{"formula": "Hg2Cd3S4Se", "sg": "R3m", "case": "+2% biaxial strain in the (0001) plane", "xc": "DFT-r2SCAN", "a-axis length [Å]": 4.293, "lattice constant c [Å]": 50.50, "crystallographic density Dx [g/cc]": 5.845, "mean nearest-neighbour (NN) spacing [Å]": 2.581, "minimum distance from Hg to its nearest neighbors [Å]": 2.576, "d_max from Hg to its first coordination shell [Å]": 2.651}
{"formula": "KMoCl6", "sg": "R-3", "xc": "DFT-r2SCAN", "volume [Å^3/atom]": 29}
{"formula": "Pd2B", "sg": "Pnnm", "case": "-1% uniaxial strain along [001]", "xc": "HSEsol", "lowest zone-center optical phonon frequency (negative if imaginary) [cm^-1]": 106.6}
{"formula": "CrAu5", "sg": "C2/m", "xc": "DFT-HSE06", "remark": "not the ground state", "mean density of states in a window of roughly ±0.4 eV centred on EF [states/eV per atom]": 0.263, "electron spin polarization in an energy window around EF [%]": 17.00, "maximum atom-resolved spin moment [μB]": 4.186}
{"formula": "CrAu4", "sg": "C2/m", "case": "+4.5% biaxial strain in the (001) plane, other dimensions held", "experiment": "unstrained CrAu4 (Au4X structure, I4/m): ordered moment = 3.2 μB (for Cr, literature magnetic measurement)", "xc": "DFT-PBEsol", "mean density of states in a window of roughly ±0.4 eV centred on EF [states/eV per atom]": 0.494, "highest zone-center phonon frequency of the computed cell [cm^-1]": 157.6, "maximum atom-resolved spin moment [μB]": 3.718, "strain energy [meV atom⁻¹]": 61.47, "⟨σ∥⟩ (tension positive) [GPa]": 11.75}
{"formula": "TaZnGaMg", "sg": "I-4m2", "case": "on the lattice of TaZnGaAl", "xc": "SCAN", "mean density of states in a window of roughly ±0.2 eV centred on EF [states/eV per atom]": 0.715, "avg. Fermi velocity vF [10⁵ m/s]": 3.683}
{"formula": "SrZn2N2", "sg": "P-3m1", "xc": "DFT-PBEsol", "remark": "doubtful", "⟨ε∞⟩": 10.27, "directionally averaged long-wavelength refractive index": 3.205}
{"formula": "HgZn3S2Se2", "sg": "Pm", "xc": "HISS", "computed direct gap Eg,dir [eV]": 2.315}